Simulation summary

Experimentally, Nd2Zr2O7 (Fd-3m) has a Debye temperature of 514 K (pyrochlore, powder, calorimetric, heat capacity). r²SCANh predicts that pyrochlore neodymium zirconium oxide has a Debye characteristic temperature of 539 K. In the lab, Ag2WO4 (phase not stated) shows a formation enthalpy of -1.4298 eV/atom. HSEsol gives γ-disilver tungstate a ΔHf of -1.25 eV atom⁻¹. HSEsol gives orthorhombic gadolinium scandium oxide an ε∞ of 4.25. PBEsol predicts that Nb (Im-3m) has a magnetic moment of 0.00 Bohr magnetons per atom. As measured, FeSe (P4/nmm) has a = 3.76, c = 5.482 Å (tetragonal P4/nmm, polycrystal, 70 K, neutron powder diffraction). revTPSS gives β-iron monoselenide (No. 129) a lattice parameter a of 3.630 Å and a unit cell dimension c of 5.861 Å. As measured, BaH2 (Pnma) has a volume of 18.54 Å³/atom (diffraction). BLYP gives orthorhombic barium dihydride a V/N of 19.5 Å³ per atom. vdW-DF2 predicts that RbY(TeO3)2 (Pnma) has a ΔHf of -2.11 eV atom⁻¹. HSE06+D3 predicts that pseudo-hollandite Cr5TlSe8 (remark: D3 may have made this false) has a spin magnetic moment μS on the chromium atom of 2.98 μB. optB88-vdW predicts that Bi12GeO20 (No. 197) has a ΔHf of -1.44 eV atom⁻¹. In experiments on BaBr2 (Pnma), a = 8.276, b = 4.956, c = 9.919 Å (quoted from Brackett et al., on the paper's own axes). r2SCAN predicts that orthorhombic BaBr2 (Pnma) has a lattice parameter a of 8.343 Å, a cell length b of 5.003 Å and a unit cell dimension c of 10.024 Å. As measured, MgMoO4 (C2/m) has a volume of 13.23 Å³/atom (293 K, diffraction). HSE06 predicts that wolframite-type magnesium molybdate has a V/N of 10.8 Å³ per atom. LAK predicts that ICl (P21/c) has a calculated Eg (direct) of 2.14 eV. HISS gives skutterudite iridium triantimonide (using the r²SCAN-relaxed structure) a calculated band gap of 0.98 eV. As measured, NiTa2O6 (P42/mnm) has a = 4.722, c = 9.15 Å (tri-rutile, powder, diffraction). optB86b-vdW predicts that nickel tantalate (No. 136) has a lattice parameter a of 4.745 Å and a unit cell dimension c of 9.079 Å. vdW-DF3-opt2 gives spinel zinc chromite a spin magnetic moment μS on the chromium atom of 2.32 μB. In experiments on PbTe (Fm-3m), the zone-centre TO phonon is 32 cm⁻¹. vdW-DF3-opt2 gives rock-salt PbTe (Fm-3m) a long-wavelength transverse optical (TO) phonon frequency of 40.3 cm^-1.